First-principles data

When monoclinic GeSeS [No. 9] is calculated with r²SCAN, the heat of formation is -0.35 eV/atom.

When CuAuO3 [Cc] is calculated with r²SCAN, the magnetic moment is 0.00 Bohr magnetons per atom.

We ran r2SCAN+rVV10 on rhombohedral LiTi4Ru6SnSb3 [No. 160] (spin-paired calculation) and found that its average volume per atom is 15.9 Å3/atom.

We ran r²SCAN on tetragonal RuB [No. 109] and found that its magnetic moment is 0.00 Bohr magnetons per atom.

We ran r2SCAN+U on FeGaRh2O6 [Pmmn] and found that its calculated Eg^dir is 1.30 eV.

When the trigonal Mg3Ta6O11 (01-11) surface [No. 164] is calculated with r²SCAN (remark: may be polar), the surface energy γ is 1.83 J/m2.

We ran r²SCAN on the (021) surface of Na3Au5S4 [Ccce] and found that its surface energy γ is 0.43 J/m2.

We ran r²SCAN on orthorhombic Li2Mn(CO3)F2 [No. 55] and found that its heat of formation is -2.32 eV/atom.

When LuPb3 [Pm-3m] (spin-orbit: if heavy) is calculated with Eliashberg theory (on r2SCAN's linear response, with PBEsol's spin-orbit correction), the ξ_clean (r²SCAN, incl. spin-orbit coupling correction, if any) is 56 nm, the relative spread of the superconducting gap over the Fermi surface (r2SCAN, with any SOC correction) is 31 % and the λ × mean-squared phonon energy from r2SCAN (SOC correction included, if any) is 51 meV².

When tetragonal zircon BiVO4 [I41/amd] is calculated with r²SCAN, the mass density is 6.26 g/cm³, the ΔE vs. competing phases is -61 meV per atom and the atomization energy per atom is 5.17 eV/atom. As measured, BiVO4 (I41/amd) has a density of 6.25 g/cm³ (dreyerite, X-ray).

We ran Boltzmann equation in r2SCAN on cristobalite-type BAsO4 (temperature: 300) and found that its mean κ_lat at T = 300 K obtained by solving the phonon Boltzmann equation with r2SCAN force constants is 42.59 W/m·K, its lattice thermal conductivity along the least conductive direction at 300 K (r2SCAN) is 37.5 W/m·K, its lattice thermal conductivity anisotropy ratio κ_max/κ_min at 300 K (BTE, r2SCAN) is 1.20, its ⟨Γ/ω⟩ (phonon BTE, r2SCAN, 300 K) is 0.69 % and its fraction of the phonon thermal conductivity carried by interband tunneling at 300 K (r2SCAN BTE) is 0.23 %.

We ran HSE on cubic CdRh2Se4 [No. 227] (temperature: 300, grain: 50) and found that its maximum directional lattice thermal conductivity κ_lat at T = 300 K (BTE with HSE06 force constants) is 12.50 W/m·K, its Tr(κL)/3 of the isotope-pure crystal at 300 K from the phonon Boltzmann equation with HSE06 is 12.69 W/m·K, its relative contribution of four-phonon processes to the scattering of heat-carrying modes at 300 K, from the Boltzmann transport equation with HSE06 is 4.7 %, its phonon MFP at 50% of cumulative κL at 300 K from the HSE06 Boltzmann transport equation is 169.4 nm, its aa component of the lattice thermal conductivity tensor at 300 K (phonon Boltzmann equation, DFT-HSE06) is 12.50 W/m·K and its κL along b at 300 K (BTE, HSE06) is 12.50 W/m·K.

When CaGa4O7 [C2/c] is calculated with r2SCANh (remark: without LO-TO splitting), the highest-frequency Γ mode without LO–TO splitting is 820 cm⁻¹.

When monoclinic Bi2Ti2O7 [No. 9] is calculated with r2SCANh, the calculated bandgap is 3.71 eV. When Bi2Ti2O7 (pyrochlore, Fd-3m) is measured, the band gap is 2.8 eV (approximate).

We ran r²SCAN on orthorhombic Na5C8S2 [No. 44] and found that its heat of formation is -0.46 eV/atom.

We ran r2SCAN+rVV10 on cubic ZnAl2S4 [No. 227] and found that its heat of formation is -1.23 eV/atom.

When calcite-type ScBO3 is calculated with r2SCAN, Reuss's bound at 300 K, the BR (300 K, r2SCAN) is 164.4 GPa. Measurements on it find a bulk modulus of 166 GPa (synchrotron powder XRD in a diamond anvil cell at room temperature).

We ran r²SCAN on η-Mn3N2 and found that its magnetic moment is 0.00 Bohr magnetons per atom.

We ran r²SCAN on the rhombohedral ScZr4Os5 (0001) surface [No. 166] and found that its surface energy γ is 2.85 J/m2.

When orthorhombic RbCuCdTe2 [No. 62] is calculated with HSE06+D3, the calculated bandgap is 1.43 eV.

We ran r²SCAN on hexagonal NbSi2 and found that its mass density is 5.67 g/cm³, its atomization energy per atom is 5.79 eV/atom and its total density of states (TDOS) at EF is 0.34 per eV per atom. Measurements on NbSi2 (P6222) find a density of 5.72 g/cm³.

When tetragonal Li2Cu4AlSi [No. 123] is calculated with r²SCAN, the energy width ΔE of the transparent range above the lowest plasmon resonance is 0.00 eV, the width of the photon-energy interval showing hyperbolic behaviour is 0.00 eV, the CIELAB chroma C*ab is 32, the L* is 75, the colour coordinate a* is 28 and the b* value is 15.

We ran Boltzmann equation in r2SCAN+U on NiPtO4 [P4122] (temperature: 300, grain: 50) and found that its average lattice thermal conductivity at 300 K from the Boltzmann transport equation with r2SCAN+U is 51.49 W/m·K, its r2SCAN+U BTE phonon thermal conductivity κph in the direction of poorest heat conduction at 300 K is 50.77 W/m·K, its ratio of κph along the most conductive direction to that along the least conductive (300 K, Boltzmann equation, r²SCAN+U) is 1.04, its mean fractional linewidth ⟨Γ/ω⟩ at T = 300 K from the r2SCAN+U phonon Boltzmann equation is 0.20 %, its relative contribution of phonon coherences to the lattice thermal conductivity at 300 K (BTE, r2SCAN+U) is 1.00 % and its orientationally averaged lattice contribution to the thermal conductivity for a crystallite size of 50 nm at 300 K (DFT+U, r2SCAN functional) is 11.6 W/m·K.

We ran r2SCAN's bands fitted to HSE06's (with spin-orbit coupling) on BaS2 [Cmce] (temperature: 600, bands: hse06, doping: 21) and found that its Eg used (HSE06+SOC, < 0 for band overlap) is 2.95 eV.